Computed values

Q: What does r2SCAN+rVV10 give for the (010) surface of Nb2CN (Pmmn) (8.8 Å film)?
A: The calculated band gap is 0.00 eV.

Q: What does PBE give for the (110) surface of ScNbSi2 (Pmn21) (9.8 Å film)?
A: The calculated band gap is 0.00 eV.

Q: What does HSE06@PBE give for the (100) surface of perovskite BaZrS3 (Pnma) (7.1 Å film)?
A: The calculated band gap is 2.77 eV.
Experiment gives bulk BaZrS3 (Pnma) a band gap of 1.92 eV (single crystal, 295 K, band-to-band photoluminescence).

Task: estimate the HSE06@PBE result for tetragonal LiSrAl$_2$InP$_4$ (P-42m, no. 111).
Answer: calculated band gap 1.66 eV

Q: What does PBE+rVV10L give for a two-dimensional (2D) nanosheet of trigonal ZrTe$_2$ (P-3m1, no. 164) (3-layer)?
A: The calculated band gap is 0.00 eV.

Task: estimate the PBE0 result for monoclinic YSc$_4$In$_2$N$_7$ (Cm, no. 8).
Answer: calculated band gap 2.63 eV

Q: What does PBE give for the (100) surface of NbP2 (C2/m) (15.4 Å film)?
A: The calculated band gap is 0.00 eV.

Task: estimate the LDA result for a two-dimensional (2D) nanosheet of hexagonal BAs (P6$_3$/mmc, no. 194) (layer number N = 1).
Answer: calculated band gap 0.72 eV
Experimentally, bulk BAs (zincblende, F-43m) has a band gap of 1.83 eV (single crystal, UV-Vis transmission).

Q: What does RPBE give for orthorhombic TiNiSi (Pnma)?
A: The calculated band gap is 0.00 eV.

Task: estimate the optB88-vdW result for a slab model of the (001) surface of AuSn$_4$ (approximately 10 Å thick, with Bi on the outermost Sn sites).
Answer: calculated band gap 0.00 eV

Task: estimate the LDA result for Bi2Sb6SeS5Te6 (Pm).
Answer: calculated band gap 0.41 eV

Q: What does LDA give for a two-dimensional (2D) nanosheet of tetragonal Ni$_2$SSe (P4mm, no. 99) (5-layer)?
A: The calculated band gap is 0.00 eV.